Computed values

PET-OMAD-S (machine-learned potential) predicts that Pb3Sn2CdS6 (C2/m, no. 12) has a shear modulus (Hill average) of 24.15 GPa, a Young's modulus (Hill average) of 63.31 GPa, a Poisson's ratio (Hill average) of 0.311, a longitudinal speed of sound in a polycrystal of 3.617 km/s, a transverse speed of sound in a polycrystal of 1.896 km/s and an elastic Debye temperature of 219.0 K.
HSE06 gives Sn5CdSe6 (C2/m, no. 12) (using the Sn5GeSe6 cell parameters) a calculated band gap of 0.32 eV.
As measured, C30H16N9 (P-1) at ambient pressure has a volume of 11.43 Å³/atom (100 K, diffraction). rVV10 gives C30H16N9 (P-1, no. 2) (at p = 2 GPa) (remark: doubtful) a volume of 9.9 Å³ per atom.
r2SCAN gives TiMoAs2 (Pmc2_1, no. 26) (ε_[001] = -1%, uniaxial) a volume of 16.7 Å³ per atom.
r2SCAN gives Al3N2As (I-4m2, no. 119) (+1.5% isotropic strain within the (001) plane) a lattice constant a of 3.485 Å, a lattice constant c of 13.60 Å, a density of 3.697 g/cm³, a mean distance to the nearest neighbour of 2.028 Å, a shortest distance from As to its first shell of neighbours of 2.345 Å and a longest distance from As to its first shell of neighbours of 2.345 Å.
Measurements on GeSeTe (α) at ambient pressure find a density of 5.6 g/cm³. r²SCAN+D3(BJ) gives GeSeTe (Immm, no. 71) (at p = 1.5 GPa) a lattice constant a of 3.717 Å, a lattice constant b of 7.605 Å, a lattice constant c of 12.16 Å, a density of 5.395 g/cm³, a mean distance to the nearest neighbour of 2.466 Å and a shortest distance from Te to its first shell of neighbours of 2.587 Å.
TM predicts that Rb2SrSn2S4 (C2/m, no. 12) (+2% biaxial strain parallel to (001), zero out-of-plane strain) has a calculated smallest direct gap of 1.066 eV.
r2SCAN predicts that Ni2AuCuIn8 (P422) has a density of states within about 0.4 eV of the Fermi level of 0.406 states/eV per atom.
GW (G0W0@PBEsol) predicts that Cs2SiF6 (Fm-3m) has a calculated smallest direct gap of 10.75 eV.
PBEsol predicts that KLiSn4Cl10 (I422, no. 97) has a formation energy of -1.25 eV per atom.
PBEsol predicts that ScAl2CNO (R-3m, no. 166) has a volume of 11.1 Å³ per atom.
PBEsol predicts that K2CAs2 (I4/mmm) (remark: doubtful) has a lattice constant c of 9.331 Å.
LDA gives CaInCl6 (Fm-3m, no. 225) a volume of 33.2 Å³ per atom.
As measured, unstrained Sc6WO12 (R-3) has a volume of 11.66 Å³/atom (diffraction). PBEsol gives Sc6WO12 (R-3, no. 148) (ε_[1-100] = +1%, uniaxial) a volume of 11.3 Å³ per atom.
LDA (VWN) gives LaAu3O4 (Pm-3n, no. 223) a density of states within about 0.4 eV of the Fermi level of 0.314 states/eV per atom.
LDA predicts that FeCo4Zn2Sn (P4/mmm) has a lowest optical phonon at the zone centre (negative if imaginary) of 96.72 cm⁻¹.